[PET-MAD-S 1.6 (machine-learned potential)] Ba2BiSbO6 (R-3), +0.5% biaxial strain in the (0001) plane: energy relative to the unstrained cell = 0.539 meV/atom, mean in-plane stress, positive in tension = 1.080 GPa
[DFT (LDA)] A15 V3Pb (remark: doubtful: it includes the strain energy of another functional's geometry): energy of formation = 0.18 eV/atom
[DFT-r2SCAN] Ba2Pt4GeSb3 (P-4m2): lattice constant a = 4.711 Å, lattice constant c = 10.57 Å, density = 10.57 g/cm³, mean distance to the nearest neighbour = 2.846 Å, shortest distance from Pt to its first shell of neighbours = 2.646 Å, longest distance from Pt to its first shell of neighbours = 2.745 Å
[DFT-PBEsol] ordered Mg0.5Hg0.5S0.75Se0.25 (#160): transverse speed of sound in a polycrystal = 1.758 km/s, elastic Debye temperature = 202.1 K
[PBEsol+DMFT] Gd6CoTe2 (#189): largest lasting moment of a d shell in the paramagnet = 0.176 μB, largest instantaneous moment of a d shell = 1.460 μB, mass enhancement of the quasiparticles = 1.057
[DFT-PBEsol] Fe3Pt2Pd5 (#123): lattice constant a = 2.696 Å, lattice constant c = 19.04 Å, density = 13.07 g/cm³, mean distance to the nearest neighbour = 2.635 Å
[DFT-HSE06] Li3PSe4 (#31), under biaxial strain of -2.4% in the (010) plane, other dimensions fixed (remark: doubtful: two programs disagree under PBEsol): energy relative to the unstrained cell = 5.404 meV/atom
[DFT-HSE06] Ba2MnP2O8 (C2/m), +0.8% biaxial strain in the (001) plane (remark: doubtful): hole mass (harmonic mean over directions) = 1.734 m_e
[DFT-PBEsol] Hf3Mn2Ag (P4/mmm), at 15 GPa: volume = 15.2 Å³/atom
[MACE-MPA-0 (machine-learned potential)] TiAuIn2 (#123): bulk modulus = 89 GPa
[SevenNet-0 (machine-learned potential)] YNiCu (#51), (100)-plane biaxial strain: -1% (remark: doubtful: it relaxed to a cell whose proportions differ from the given one's by over 8%): volume = 17.3 Å³/atom
[DFT-HSE06] RaSrSTe (#160): calculated smallest direct gap = 2.966 eV, hole mass (harmonic mean over directions) = 0.497 m_e, shear modulus (Hill average) = 21.42 GPa, Young's modulus (Hill average) = 53.83 GPa, elastic constant C11 = 61.17 GPa, elastic constant C12 = 21.94 GPa
[PBEsol+DMFT] HfMnRhFe (#216): largest lasting moment of a d shell in the paramagnet = 3.575 μB, largest instantaneous moment of a d shell = 3.737 μB
[DFT-PBEsol] Lu2InGa2N5 (#107): calculated band gap = 0.29 eV
[DFT-HSE06] RuCo2Si4 (#166): volume = 12.8 Å³/atom
[HSEsol] Si2GeO6 (C2): calculated smallest direct gap = 6.795 eV
[rev-vdW-DF2] GeSi4C (#44): density of states within about 0.2 eV of the Fermi level = 0.028 states/eV per atom
[DFT-PBEsol] PtNiSi2 (Pm), -1.6% biaxial strain in the (001) plane: density of states within about 0.4 eV of the Fermi level = 0.298 states/eV per atom, energy relative to the unstrained cell = 6.427 meV/atom, mean in-plane stress, positive in tension = -4.827 GPa
[PET-OMat-S (machine-learned potential)] In2Se (#42): volume = 30.4 Å³/atom
[PBEsol+DMFT] RuPtPdNi5 (#123): largest lasting moment of a d shell in the paramagnet = 0.431 μB, largest instantaneous moment of a d shell = 1.594 μB, mass enhancement of the quasiparticles = 1.661
[LDA (VWN)] demicheleite-(Br) (BiSBr): calculated smallest direct gap = 1.837 eV; vs experiment: BiSBr (Pnma): smallest direct gap = 2.03 eV (film, photothermal deflection spectroscopy)
[DFT-HSE06] PbAs2S4 (#166): calculated band gap = 1.38 eV
[rSCAN] rock-salt GaTe (#225), +0.75% [001] uniaxial strain: density of states within about 0.2 eV of the Fermi level = 0.394 states/eV per atom, mean Fermi velocity = 11.41 10⁵ m/s, energy relative to the unstrained cell = 0.155 meV/atom, uniaxial stress, positive in tension = 0.431 GPa
[rVV10] C4F6 (#166), under an applied pressure of 3 GPa (remark: doubtful): mean electron mass = 3.64 m_e